Computed values

| Crystal | Symmetry | System | expt. | Theory | Remark | Result |
|---|---|---|---|---|---|---|
| Ga1 In3 S1 Se3 | - | 2D form, +0.75% in-plane biaxial strain | - | LDA | - | conduction-band effective mass 0.18 m_0 |
| YPdGe | F-43m | - | - | r2SCAN | - | V/N 21.8 Å³/atom |
| cubic Cd1 Mg3 | Pm3̄m | - | - | RPBE | - | V/N 22.7 Å³/atom |
| rhombohedral Ag5 Ge2 | R3̄m | -1% isotropic strain within the (101̄0) plane | - | RPBE | - | density of electronic states g(E) within roughly 0.2 eV on either side of the Fermi level 0.312 states/eV per atom |
| cubic Ge1 Os1 | P2₁3 | -0.8% isotropic strain within the (111) plane | - | PBEsol | without LO-TO splitting | highest phonon wavenumber at q = 0 (without LO–TO splitting) 315 cm^-1 |
| h-scandium nitride | - | - | ScN (Fm-3m): band gap 0.9 eV | HSE06 | - | calculated VBM–CBM gap 1.47 eV |
| ZrO2 | P42/nmc | -2.25% uniaxial strain along [110] | unstrained ZrO2 (P42/nmc): volume 11.13 Å³/atom (diffraction) | PBE | - | V/N 11.3 Å³/atom |
| CuAl | R-3m | - | - | LAK | doubtful | avg. Fermi velocity vF 8.964 10⁵ m/s |
| rhombohedral Al7 As4 Sb3 | R3m | - | - | rev-vdW-DF2 | - | directional harmonic mean hole mass ⟨1/mh*⟩⁻¹ 0.255 m_0 |
| monoclinic Co6 Pd1 | C2/m | -3% isotropic strain within the (100) plane | - | WC | - | calculated VBM–CBM gap 0.00 eV |
| LiI | P63mc | -2.25% biaxial strain in the (0001) plane | - | PBE | - | directional harmonic mean hole mass ⟨1/mh*⟩⁻¹ 0.904 m_0 |
| orthorhombic Sc₂O₃ (scandium oxide) | Pbcn | - | - | PBEsol | - | directional harmonic mean hole mass ⟨1/mh*⟩⁻¹ 1.344 m_0 |
| monoclinic Ge1 S2 Sb2 Te2 | Cm | 1.5 GPa | - | r2SCAN | - | d_max from S to its first coordination shell 3.069 Å; ΔV/V0 -6.615 % |
| rhombohedral Ga2 La1 O6 Y1 | R32 | - | - | PET-OMat-S (machine-learned potential) | - | V/N 11.8 Å³/atom |
| trigonal Ga1 In1 N2 | P3m1 | - | - | PBEsol | - | cell length a 3.354 Å; lattice constant c 16.50 Å; mass density 6.589 g/cm3; mean NN distance 2.005 Å |
| orthorhombic Co1 Fe2 Ni4 Pd1 | Pmmm | - | - | SevenNet-0 (machine-learned potential) | - | V/N 11.7 Å³/atom |